crystal & space group & system & theory & remark & result & expt. \\
\hline
Ce1 Sb1 Zr1 & #129 & - & PBEsol & - & f-electron excitation energy to the unoccupied bands in the Hubbard-I approximation 1.7 eV & - \\
Au2Pb & Pbcn & (011) surface & r²SCAN & perhaps lowered by a distortion & specific surface energy 0.7 J/m^2 & - \\
LiDySe2 & R-3m & (0001) surface & r²SCAN & 4f levels left out & ionization potential (IP) 4.7 eV & - \\
alpha-GeSe & Pnma & - & r²SCAN+rVV10 & - & average volume per atom 24 Å3/atom & volume = 22.57 Å³/atom (diffraction) \\
Tl2HgSnTe4 & I-42m & - & PBEsol & - & total magnetic moment per atom 0.0 μB/atom & - \\
Os1 Si1 Zr1 & #189 & - & r²SCAN & - & ρ 10.76 g/cc; cohesive energy (E$_{coh}$) 7.03 eV per atom; electronic density of states at the Fermi level N(E$_{F}$) 0.459 per eV per atom & - \\
Lu1 Si2 Ti4 Y1 & #38 & - & r²SCAN & - & formation energy -0.5 eV per atom & - \\
Cl2 I4 Pt1 Rb2 & #139 & - & HSE06 & - & theoretical smallest valence-to-conduction band separation at the same k-point 1.76 eV; ρ 4.49 g/cc; formation energy with respect to competing phases 18 meV atom⁻¹ & - \\
Cu1 F1 S1 Sr1 & #129 & - & a learned potential, on slabs that it relaxed and DFT didn't & - & Wulff-averaged surface energy from slabs optimized by a machine learning interatomic potential without DFT relaxation 0.68 J/m^2; area fraction of the dominant facet family in the Wulff shape (MLIP-relaxed slabs, no DFT relaxation) 83 %; Wulff shape flatness (MLIP-relaxed slabs, no DFT relaxation) 1.17; Wulff shape elongation (MLIP-relaxed slabs, no DFT relaxation) 1; sphericity of the equilibrium crystal shape from slabs relaxed with a machine-learning potential rather than DFT 0.89 & - \\
Cl4 Cu1 Ga1 & #16 & - & r²SCAN & - & ρ 1.98 g/cc; formation energy with respect to competing phases 23 meV atom⁻¹; cohesive energy (E$_{coh}$) 3.08 eV per atom & - \\
T′-La2PdO4 & I4/mmm & - & r²SCAN & - & average volume per atom 15 Å3/atom & volume = 14.82 Å³/atom (diffraction) \\
lithium chlorate & #12 & - & HSE06 & - & theoretical band gap E$_{g}$ 7.2 eV & - \\
GaSe, doped with 10^18.35 cm⁻³ P, grown at 620 °C with anion share 1 & - & - & VASP (PBEsol with hybrid band edges) & - & log10 of the hole concentration in cm⁻³ 15.92; log10 of the compensating charge density in e/cm³ 17.13; supersaturation expressed as a chemical potential difference 0.506 eV & - \\
RbPt & P63/mmc & - & PBE & - & total magnetic moment per atom 0.0 μB/atom & - \\
antiperovskite Lu$_{3}$InN (110) surface & #221 & - & PBE & - & work function Φ 2.9 eV & - \\
Si: silicon with 1 C and 1 P added, and 3 Si removed, in charge state +1, structure 37b754 & - & - & r²SCAN & - & energy relative to the initial configuration -0.79 eV & - \\